Simulation summary

Calculations on Sn₂InCuP₄ (I4̄) with PBE+rVV10L (remark: doubtful: the gap is so narrow that the bands may be inverted) yield a conduction-band effective mass of 0.03 mₑ.
Calculations on ordered Ge₀.₂₅Si₀.₇₅O₂ (Cmmm) (+0.8% biaxial strain in the (001) plane) with PBEsol yield a cell length a of 6.034 Å, a b-axis length of 6.082 Å, a unit-cell edge length c of 5.451 Å, a ρ_calc of 4.729 g/cm³, an average nearest-neighbor distance ⟨d_NN⟩ of 1.782 Å and a smallest first-neighbour distance of oxygen of 1.764 Å.
With LAK, we obtain for FeBi₂ScO₆ (R3) (remark: not the ground state; doubtful: it includes the strain energy of another functional's geometry) a formation energy of -2.09 eV per atom.
Measurements on unstrained MnSi (cubic B20, P213) find an ordered moment of 0.4 μB (for Mn, 0 K). With vdW-DF-cx, we obtain for B20 MnSi (-1% biaxial strain in the (001) plane) an electronic density of states near the Fermi level (within about 0.2 eV) of 0.686 states/eV per atom, a spin polarization around the Fermi energy of -41.73 % and a maximum local spin moment of 0.972 μB.
Calculations on ordered Ga₀.₅Al₀.₅N (P3m1) (at 0.5 GPa) with vdW-DF2 (remark: without LO-TO splitting) yield a top zone-centre optical mode of 656 cm-1.
Calculations on GeSi5N8 (Pm) (-1% biaxial strain in the (001) plane) with r2SCAN yield an average volume per atom of 10.6 Å3/atom.
Calculations on a two-dimensional structure of GaInSSe with PBE (remark: doubtful) yield an electron affinity χ of 4.61 eV.
With HSE06@PBE, we obtain for LiOH (P4/nmm) (+1% biaxial strain in the (001) plane) a theoretical energy gap of 6.10 eV.
When Sb2Se3 (Pnma) is measured, the bulk modulus is 30 GPa (powder, pressure-volume equation of state). With LDA, we obtain for rhombohedral Sb₂Se₃ a bulk modulus K of 56 GPa.
Calculations on NbBiLi₂O₆ (R3̄) (at 2 GPa) with PBE yield an average volume per atom of 11.4 Å3/atom.
Calculations on Ag6InPb (P4/mmm) with LDA yield a formation energy of 0.02 eV per atom.
Calculations on Pb2ZrSiO6 (P4mm) with MACE-MPA-0 (machine-learned potential) yield a formation energy of -2.25 eV per atom.
Calculations on TiCu₄S₄ (I4̄2m) (at 10 GPa) with PBEsol yield an average volume per atom of 15.3 Å3/atom.
Calculations on NiC₃P₄ (I4̄2m) (at 4 GPa) with LDA (remark: doubtful) yield an electronic density of states near the Fermi level (within about 0.2 eV) of 0.032 states/eV per atom.
Calculations on Cu₂Co (Fm3̄m) with PET-OMat-S (machine-learned potential) yield a longitudinal wave speed c_L in a polycrystal of 4.052 km s⁻¹, a polycrystalline transverse sound velocity of 1.216 km s⁻¹ and a Debye temperature from elastic wave velocities of 171.8 K.
Calculations on InAuCl₄ (C2/m) with PBEsol+D3 yield a formation energy of -0.93 eV per atom.
In experiments on unstrained Bi2MnTe4 (R-3m), the volume is 31.69 Å³/atom (diffraction). Calculations on Bi₂MnTe₄ (R3̄m) (+1.5% uniaxial strain along [11-20]) with PET-OMat-S+D3(BJ) (machine-learned potential) (remark: not the ground state) yield an average volume per atom of 30.8 Å3/atom.
Calculations on ordered Ge₀.₈₇₅Sn₀.₁₂₅ (P3m1) with GFN1-xTB (tight binding) yield an average volume per atom of 25.2 Å3/atom.
Calculations on Mn2AsBr (P3m1) (at 4 GPa) with r2SCAN+rVV10 yield a net magnetization of 0.00 μB/atom.
With MACE-MPA-0 (machine-learned potential), we obtain for PbSn₄Ge₃ (Pm) an average volume per atom of 31.3 Å3/atom.
With r2SCAN+rVV10, we obtain for TaReS4 (P-6m2) (at 1 GPa) a theoretical energy gap of 0.00 eV.
With PBEsol, we obtain for Bi₂Pd (Pnnm) an electronic density of states near the Fermi level (within about 0.4 eV) of 0.450 states/eV per atom.
When Mn3Sn (P63/mmc) is measured, the ordered moment is 3 μB (for Mn, by neutron diffraction). With PBE, we obtain for Mn3Sn (P63/mmc) (spins ferromagnetic) a maximum local spin moment of 1.743 μB.
In experiments on unstrained HgTe (F-43m), the band gap is 0.0 eV (300 K). Calculations on zinc-blende HgTe (on the lattice of CdTe) with LDA yield a theoretical energy gap of 0.00 eV.